r2SCAN+rVV10 run on Ga3BN4 in Cm, (010) surface (remark: the crystal distorts in a learned potential) finished: χ (semilocal DFT) = 2.76 eV, ionization potential (semilocal DFT) = 5.52 eV
r2SCAN+rVV10 run on TlMgF₃(1 0 0) surface in Fd3̄m, #227 (remark: a learned potential puts a cut that couldn't be used 0.14 J/m² lower; the crystal distorts in a learned potential) finished: χ (semilocal DFT) = 6.30 eV, ionization potential (semilocal DFT) = 7.30 eV
r2SCAN+rVV10 run on Sc2Se3 in Fddd, (001) surface finished: χ (semilocal DFT) = 4.34 eV, ionization potential (semilocal DFT) = 5.23 eV
r2SCAN+rVV10 run on Cs4Ni2Te5S in C2, (31-1) surface (remark: about 0.5 eV more on a face of like energy) finished: χ (semilocal DFT) = 3.00 eV, ionization potential (semilocal DFT) = 3.27 eV
r2SCAN+rVV10 run on K₂Sr₈Te₉(0 0 1) surface in P4/nmm, #129 (remark: from the mean of two faces 1.8 eV apart) finished: χ (semilocal DFT) = 1.73 eV, ionization potential (semilocal DFT) = 3.68 eV
r2SCAN+rVV10 run on sphalerite-type CdTe(1 1 0) surface finished: χ (semilocal DFT) = 4.33 eV, ionization potential (semilocal DFT) = 5.51 eV [expt.: ionisation energy 5.8 eV ((110) face); CdTe (zinc blende, F-43m): electron affinity 4.3 eV]
r2SCAN+rVV10 run on Hg₂CdSeS₂(1 0 0) surface in Cmc2₁, #36 finished: χ (semilocal DFT) = 4.89 eV, ionization potential (semilocal DFT) = 5.18 eV
r2SCAN+rVV10 run on LiScU₂O₄Cl₈(0 1 0) surface in C2/m, #12 finished: χ (semilocal DFT) = 6.06 eV, ionization potential (semilocal DFT) = 8.17 eV